DFT results

Calculations on Ba2PdLi3Ga4 in P-4m2 with r2SCAN+SOC yield a formation energy from the elements of -0.36 eV per atom.
With DFT-PBEsol, we obtain for V5Se4 in I4/m a density of states within about 0.2 eV of the Fermi energy of 0.700 states/eV per atom, an isotropic shear modulus μ (Hill approximation) of 71.97 GPa, a polycrystalline Young's modulus (Hill) of 181.6 GPa, a c11 of 201.7 GPa, a c12 of 111.7 GPa and a c13 of 75.76 GPa.
With DFT (LDA), we obtain for CaReF6 in R-3 a magnetic moment per atom of 0.38 μB/atom.
With PET-MAD-S 1.6 (machine-learned potential), we obtain for Sc₂Ga₃ in Immm, no. 71 a volume per atom of 18.6 Å³/atom.
With MACE-MPA-0 (machine-learned potential), we obtain for Nb₃TiSi₂Sn₂ in P3̄m1, no. 164 (P-3m1 order with 5% unlike pairs) an energy relative to the P3m1 ordering of 2.939 meV atom⁻¹.
With WC, we obtain for KMgBi in P4/nmm, no. 129 a calculated minimum direct energy gap of 0.524 eV. Measurements on KMgBi (P4/nmm) find a band gap of 0.02 eV (single crystal, 5.2 K, scanning tunnelling spectroscopy).
With SevenNet-0 (machine-learned potential), we obtain for FeCo₂Ru₅ in Cmmm, no. 65 (remark: not the ground state; doubtful: it relaxed to a cell whose proportions differ from the given one's by over 8%) a bulk elastic modulus of 264 GPa.
With hybrid DFT (HSE06), we obtain for Rb2GeBr4 in I4/mmm a formation energy from the elements of -1.39 eV per atom.
With DFT (r2SCAN), we obtain for Mg3N2 in R-3c a lattice parameter a of 5.378 Å, a cell length c of 14.25 Å, a ρ_calc of 2.817 g/cm3 and an average nearest-neighbor distance ⟨dNN⟩ of 2.086 Å. Experimentally, Mg3N2 (body-centred cubic, Ia-3) has a density of 2.71 g/cm³.
With DFT-PBEsol, we obtain for Pd₂AgSn in P4/mmm, no. 123 (on the lattice of Pd2CuSn) a c13 of 209.0 GPa, a c33 of 284.7 GPa, a c44 of 89.97 GPa, an isotropic Poisson ratio (VRH) of 0.372, a vL (polycrystal) of 5.141 km/s and an aggregate shear-wave velocity VS of 2.323 km/s.
With vdW-DF3-opt1, we obtain for Li₂CdTe₂ in P2₁/m, no. 11 (at 1.5 GPa) a conduction-band effective mass of 0.31 m_0.
Calculations on Ag₅SbS₄ in C2/m, no. 12 (+1% uniaxial strain along [100]) with SOGGA yield a volume per atom of 18.9 Å³/atom. In the lab, unstrained Ag5SbS4 (Cmc21) shows a volume of 20.87 Å³/atom (diffraction).
Calculations on HfNb₂Cu in P4/mmm, no. 123 (on the lattice of HfZr2Cu) with PET-OMat-S (machine-learned potential) yield a c11 of 134.9 GPa, a c12 of 56.62 GPa, a c13 of 100.0 GPa, a c33 of 102.2 GPa and a c44 of 59.58 GPa.
Calculations on CH₄N₂Se in Pmc2₁, no. 26 (on the lattice of CH4N2S) with HSE06+D3 (remark: doubtful: a control may not isolate what it is meant to, or may not be quite as described) yield a calculated minimum direct energy gap of 4.029 eV and a directionally averaged hole effective mass (harmonic mean) of 0.942 m_0.
Calculations on SrMg2P2O8 in P-3 with DFT-PBEsol yield a formation energy from the elements of -2.81 eV per atom.
With DFT (r2SCAN), we obtain for Pb₅S₂SeTe₂ in I4mm, no. 107 (at 0.5 GPa) a lattice parameter a of 4.407 Å, a cell length c of 31.74 Å, a ρ_calc of 7.728 g/cm3, an average nearest-neighbor distance ⟨dNN⟩ of 2.936 Å, a minimum first-shell distance around Se of 2.873 Å and a distance from Se to its farthest first-shell neighbor of 3.116 Å.